tetragonal YPt2Ni (No. 123) / PET-OMat-S (machine-learned potential) / bulk modulus: 151 GPa
tetragonal barium yttrium tantalate (Ba2YTaO6) (No. 123) / MACE-MPA-0 (machine-learned potential) / bulk modulus: 127 GPa [lab value: Ba2YTaO6 (Fm-3m): bulk modulus = 157 GPa (powder, synchrotron X-ray diffraction in a diamond anvil cell)]
tetragonal Ti2PtNiCu2Al2 (No. 115) / GGA-PBEsol / bulk modulus: 172 GPa
rhombohedral thallium hexafluoroantimonate (TlSbF6) (No. 166), started as R-3m / GGA-PBEsol / bulk modulus: 19 GPa